Computed values

* trigonal GeSiCSn in P3m1, #156, at 1 GPa: rev-vdW-DF2 unit-cell edge length a 3.338 Å, cell length c 15.07 Å, density 5.284 g/cm3, mean NN distance 2.172 Å, shortest C–neighbor distance in the first coordination shell 1.896 Å, largest C–ligand distance in the first coordination shell 2.101 Å
* trigonal BaCuVF₆ in P-31c, #163: PBE+U unit-cell edge length a 5.633 Å, cell length c 10.99 Å
* monoclinic Hf₃Zr₃CN₅ in Cm, #8, +1% uniaxial strain along [100]: GGA-PBE unit-cell edge length a 12.39 Å, lattice constant b 3.184 Å, cell length c 7.766 Å, density 10.17 g/cm3, mean NN distance 2.280 Å, shortest N–neighbor distance in the first coordination shell 2.275 Å
* trigonal SnGe in P3m1, #156: r²SCAN unit-cell edge length a 4.317 Å, cell length c 14.32 Å, density 5.497 g/cm3, mean NN distance 2.603 Å, shortest Ge–neighbor distance in the first coordination shell 2.490 Å, largest Ge–ligand distance in the first coordination shell 2.658 Å
* NaBaTiNbO6 in F-43m: r²SCAN unit-cell edge length a 7.943 Å, density 5.263 g/cm3, mean NN distance 2.145 Å
* orthorhombic La₂YNbO₇ in Ama2, #40: DFT-LDA unit-cell edge length a 7.619 Å, lattice constant b 7.358 Å, cell length c 10.70 Å, density 6.332 g/cm3, mean NN distance 2.096 Å
* orthorhombic Ge₃SiO₈ in Cmmm, #65: GGA-PBE unit-cell edge length a 6.237 Å, lattice constant b 6.263 Å, cell length c 5.713 Å, density 5.565 g/cm3, mean NN distance 1.847 Å, shortest O–neighbor distance in the first coordination shell 1.799 Å
* monoclinic lithium cuprate in C2/c, #15, -0.5% uniaxial strain along [100]: DFT-LDA unit-cell edge length a 4.684 Å, lattice constant b 8.985 Å, cell length c 4.639 Å, density 3.800 g/cm3, mean NN distance 1.864 Å, shortest Cu–neighbor distance in the first coordination shell 1.816 Å; vs experiment: unstrained Li2CuO2 (Immm): density 3.68 g/cm³ (single crystal, X-ray diffraction)
* trigonal PbCdS₂ in P3m1, #156: r²SCAN unit-cell edge length a 4.197 Å, cell length c 7.853 Å, density 5.319 g/cm3, mean NN distance 2.617 Å, shortest S–neighbor distance in the first coordination shell 2.541 Å, largest S–ligand distance in the first coordination shell 2.769 Å
* monoclinic NiAl₂ in C2/m, #12, -0.75% biaxial strain in the (001) plane: GGA-PBEsol unit-cell edge length a 12.71 Å, lattice constant b 2.815 Å, cell length c 4.470 Å, density 4.760 g/cm3, mean NN distance 2.467 Å, shortest Ni–neighbor distance in the first coordination shell 2.454 Å
* Tl in P63/mmc, +0.5% biaxial strain in the (0001) plane: GGA-PBE unit-cell edge length a 3.635 Å, largest Tl–ligand distance in the first coordination shell 3.635 Å; vs experiment: unstrained Tl (hexagonal, P63/mmc): a = 3.46, c = 5.53 Å
* orthorhombic KMnHfF₇ in Cmcm, #63: PBE+U unit-cell edge length a 6.729 Å, lattice constant b 10.95 Å, cell length c 8.306 Å
* CaAgAs in P-62m, +1.6% biaxial strain in the (0001) plane: GGA-PBE unit-cell edge length a 7.372 Å, cell length c 4.261 Å, density 5.537 g/cm3, mean NN distance 2.880 Å, shortest Ag–neighbor distance in the first coordination shell 2.802 Å, largest Ag–ligand distance in the first coordination shell 3.396 Å; vs experiment: unstrained CaAgAs (hexagonal ordered-Fe2P type, P-62m): a = 7.213, c = 4.272 Å (300 K, powder XRD)
* orthorhombic Ti₃CoPd₂Ge₃ in Amm2, #38, +0.5% uniaxial strain along [100]: GGA-PBE unit-cell edge length a 3.751 Å, lattice constant b 11.45 Å, cell length c 6.371 Å, density 7.690 g/cm3, mean NN distance 2.495 Å, shortest Pd–neighbor distance in the first coordination shell 2.498 Å
* tetragonal Ba₃Ti₂SnO₉ in P4/mmm, #123: GGA-PBE unit-cell edge length a 4.081 Å, cell length c 12.20 Å, density 6.300 g/cm3, mean NN distance 2.180 Å, shortest Ba–neighbor distance in the first coordination shell 2.846 Å, largest Ba–ligand distance in the first coordination shell 2.945 Å
* orthorhombic ZrHf₃Si₄ in Pmm2, #25: GGA-PBE unit-cell edge length a 3.901 Å, lattice constant b 7.551 Å, cell length c 4.856 Å, density 8.579 g/cm3, mean NN distance 2.717 Å, shortest Si–neighbor distance in the first coordination shell 2.709 Å
* HfSeTe in P3m1, at 2 GPa: PBE+D3(BJ) unit-cell edge length a 3.742 Å, cell length c 6.213 Å, density 8.485 g/cm3, mean NN distance 2.719 Å, mean bond length between the Hf site and its 6 nearest neighbours 2.755 Å
* monoclinic Ga₃AlO₆ in Cm, #8, -1% biaxial strain in the (010) plane: GGA-PBEsol unit-cell edge length a 12.03 Å, lattice constant b 3.024 Å, cell length c 5.717 Å, density 5.468 g/cm3, mean NN distance 1.847 Å, shortest O–neighbor distance in the first coordination shell 1.823 Å
* tetragonal GdCuInO₄ in I4mm, #107, at 4 GPa: GGA-PBEsol unit-cell edge length a 3.807 Å, cell length c 11.33 Å, density 8.082 g/cm3, mean NN distance 2.070 Å, shortest O–neighbor distance in the first coordination shell 1.904 Å, largest O–ligand distance in the first coordination shell 2.258 Å
* monoclinic NiPt₃Si₄ in Pm, #6: GGA-PBE unit-cell edge length a 5.500 Å, lattice constant b 3.569 Å, cell length c 5.948 Å, density 10.76 g/cm3, mean NN distance 2.390 Å, lattice parameter β (conventional cell) 90.21 degrees
* monoclinic TaNb₂N₃ in P2₁/m, #11: r²SCAN unit-cell edge length a 5.486 Å, lattice constant b 3.070 Å, cell length c 7.655 Å, density 10.54 g/cm3, mean NN distance 2.187 Å, lattice parameter β (conventional cell) 92.33 degrees
* trigonal GaAlNP in P3m1, #156: GGA-PBE unit-cell edge length a 3.519 Å, cell length c 11.70 Å, density 3.749 g/cm3, mean NN distance 2.063 Å, shortest N–neighbor distance in the first coordination shell 1.908 Å, largest N–ligand distance in the first coordination shell 2.108 Å
* monoclinic BeZn₃O₄ in Cm, #8: GGA-PBE unit-cell edge length a 11.52 Å, lattice constant b 3.125 Å, cell length c 5.453 Å, density 5.120 g/cm3, mean NN distance 1.827 Å, lattice parameter β (conventional cell) 117.2 degrees
* rhombohedral Bi₂Te₂Se in R-3m, #166, -2% biaxial strain in the (0001) plane: PBE+D3(BJ) unit-cell edge length a 4.212 Å, cell length c 30.40 Å, density 8.022 g/cm3, mean NN distance 3.042 Å, shortest Te–neighbor distance in the first coordination shell 3.035 Å, largest Te–ligand distance in the first coordination shell 3.035 Å; vs experiment: unstrained Bi2Te2Se (kawazulite, R-3m): density 8.08 g/cm³ (calculated from X-ray cell); unstrained Bi2Te2Se (tetradymite type, R-3m): a = 4.28, c = 29.86 Å (hexagonal axes)
* Sr2Ni2Zn5F18 in P-1: PBE+U unit-cell edge length a 6.876 Å, lattice constant b 7.362 Å, cell length c 7.613 Å
* rutile MoO2 in P42/mnm, +3.6% uniaxial strain along [001]: GGA-PBE unit-cell edge length a 4.611 Å, cell length c 3.311 Å, density 6.036 g/cm3, mean NN distance 2.003 Å, shortest Mo–neighbor distance in the first coordination shell 2.003 Å, largest Mo–ligand distance in the first coordination shell 2.079 Å; vs experiment: unstrained MoO2 (P21/c): density 6.47 g/cm³ (given as specific gravity); unstrained MoO2 (P42/mnm): a = 4.847, c = 2.814 Å (diffraction)
* tetragonal TiMoIr₃Co₃ in P-4m2, #115, +1% biaxial strain in the (001) plane: GGA-PBEsol unit-cell edge length a 3.749 Å, cell length c 7.337 Å, density 14.45 g/cm3, mean NN distance 2.598 Å, shortest Ir–neighbor distance in the first coordination shell 2.583 Å, largest Ir–ligand distance in the first coordination shell 2.663 Å
* orthorhombic Ru₃Co in Imm2, #44, -1.5% uniaxial strain along [010]: GGA-PBEsol unit-cell edge length a 2.674 Å, lattice constant b 8.191 Å, cell length c 4.563 Å, density 12.03 g/cm3, mean NN distance 2.540 Å, shortest Co–neighbor distance in the first coordination shell 2.536 Å
* trigonal Sn₃PtSe₈ in P-3m1, #164, -2% biaxial strain in the (0001) plane: rev-vdW-DF2 unit-cell edge length a 3.770 Å, cell length c 23.72 Å, density 6.726 g/cm3, mean NN distance 2.675 Å, shortest Se–neighbor distance in the first coordination shell 2.534 Å, largest Se–ligand distance in the first coordination shell 2.727 Å
* monoclinic GeSi₅N₈ in Pm, #6: GGA-PBEsol unit-cell edge length a 7.678 Å, lattice constant b 2.939 Å, cell length c 7.701 Å, density 3.580 g/cm3, mean NN distance 1.742 Å, lattice parameter β (conventional cell) 119.8 degrees
* trigonal CuHfN₂ in P3m1, #156: GGA-PBE unit-cell edge length a 3.252 Å, cell length c 5.201 Å, density 9.414 g/cm3, mean NN distance 2.026 Å, shortest Cu–neighbor distance in the first coordination shell 1.938 Å, largest Cu–ligand distance in the first coordination shell 2.106 Å
* cubic perovskite barium zirconate: GGA-PBE unit-cell edge length a 4.228 Å, density 6.075 g/cm3, mean NN distance 2.289 Å, shortest Zr–neighbor distance in the first coordination shell 2.114 Å, largest Zr–ligand distance in the first coordination shell 2.114 Å; vs experiment: a = 4.19 Å, density 6.24 g/cm³ (cubic perovskite)